[r²SCAN] tetragonal TbSc2ZrP4 [I4/mmm, no. 139]: average volume per atom = 20 Å³/atom
[PBE] tetragonal LaPtGe3 [I4mm, no. 107]: average volume per atom = 21 Å³/atom
[r²SCAN+rVV10] Ni3GeTe2 [P63/mmc]: average volume per atom = 18 Å³/atom
[r²SCAN+U] brannerite-type zinc metavanadate [C2/m, no. 12]: average volume per atom = 11 Å³/atom [expt.: ZnV2O6 (C2): volume = 11.07 Å³/atom (diffraction)]
[PBEsol] orthorhombic La3Cu4Ge4 [Immm, no. 71]: average volume per atom = 19 Å³/atom
[r²SCAN+rVV10] tetragonal La2IrSn [I4/mmm, no. 139]: average volume per atom = 26 Å³/atom
[r²SCAN] rhombohedral NaLuO2 [R-3m, no. 166]: average volume per atom = 13 Å³/atom
[HSE06+D3] tetragonal TlGaSe2 (thallium gallium diselenide) [I-4m2, no. 119]: average volume per atom = 25 Å³/atom [expt.: TlGaSe2 (I4/mcm): volume = 26.01 Å³/atom (diffraction)]
[r²SCAN] monoclinic Pd4InGaAl2 [P2_1, no. 4]: average volume per atom = 15 Å³/atom
[r²SCAN] hexagonal Zr3Mn3BeAs2 [P-62m, no. 189]: average volume per atom = 16 Å³/atom
[r²SCAN+rVV10] orthorhombic KSc2F7 [Cmmm, no. 65]: average volume per atom = 14 Å³/atom
[PBE] rhombohedral ScNbN2 [R-3m, no. 166]: average volume per atom = 11 Å³/atom
[r²SCAN] cubic Ir4Ga3Si [Im-3m, no. 229]: average volume per atom = 14 Å³/atom
[r²SCAN+rVV10] PbVO3Cl [Pnma]: average volume per atom = 16 Å³/atom
[r²SCAN] orthorhombic LaAl4 [Imma, no. 74]: average volume per atom = 21 Å³/atom
[r²SCAN+rVV10] MgCdCl4 [P2/m]: average volume per atom = 24 Å³/atom